Computed values

strontium lead molybdenum oxide (Sr$_{2}$PbMoO$_{6}$) (Cmc2$_{1}$) / hybrid DFT (HSE06) / calculated direct band gap 2.74 eV
YMgCI (P$\bar{3}$m1) / HSE06+D3 / calculated direct band gap 2.68 eV / density 5.08 g/cc / energy relative to competing phases 38 meV per atom
TiPN$_{3}$ (C2/c) / hybrid DFT (HSE06) / calculated direct band gap 2.10 eV
BiNbO$_{4}$ (bismuth niobate) (I4$_{1}$/a) / hybrid DFT (HSE06) / calculated direct band gap 4.24 eV; vs expt.: BiNbO4 (P-1): optical gap 3.36 eV (at an unstated temperature, by diffuse reflectance, on a polycrystal)
K$_{2}$PbF$_{6}$ (potassium hexafluoroplumbate) (P31c) / hybrid DFT (HSE06) / calculated direct band gap 5.58 eV / calculated band gap in the presence of spin-orbit coupling 5.56 eV
CrSbS3 (Pnma) / hybrid DFT (HSE06) / calculated direct band gap 2.16 eV
SnHPO$_{3}$ (tin(II) phosphite) (Cc) / r²SCAN+rVV10 / calculated direct band gap 4.03 eV
Li$_{9}$NS$_{3}$ (Pm$\bar{3}$m) / DFT (r2SCAN) / calculated direct band gap 2.96 eV
KSbTe$_{2}$ (Fdd2) / hybrid DFT (HSE06) / calculated direct band gap 1.65 eV
LiInS$_{2}$ (lithium thioindate) (P$\bar{4}$m2) / HSE06+D3 / calculated direct band gap 3.09 eV / density 3.59 g/cc / energy relative to competing phases -39 meV per atom; vs expt.: LiInS2 (Pna21): band gap 3.57 eV (298 K), density 3.44 g/cm³ (single crystal, annealed, rose-coloured)
KBi (P212121) / hybrid DFT (HSE06) / calculated direct band gap 0.94 eV
lithium actinium titanium oxide (LiAcTi$_{2}$O$_{6}$) (R3) / DFT (r2SCAN) / calculated direct band gap 3.03 eV
double perovskite Ba$_{2}$ZnMoO$_{6}$ / DFT (r2SCAN) / calculated direct band gap 2.71 eV
rubidium sodium titanium oxide (Rb$_{3}$Na$_{5}$Ti$_{4}$O$_{12}$) (Cm) / hybrid DFT (HSE06) / calculated direct band gap 5.38 eV
InSbSi2Te6 (R3) / r²SCAN+rVV10 / calculated direct band gap 1.15 eV
platinum tin selenide (Pt$_{4}$SnSe$_{6}$) (P3m1) / hybrid DFT (HSE06) / calculated direct band gap 1.45 eV / density 8.43 g/cc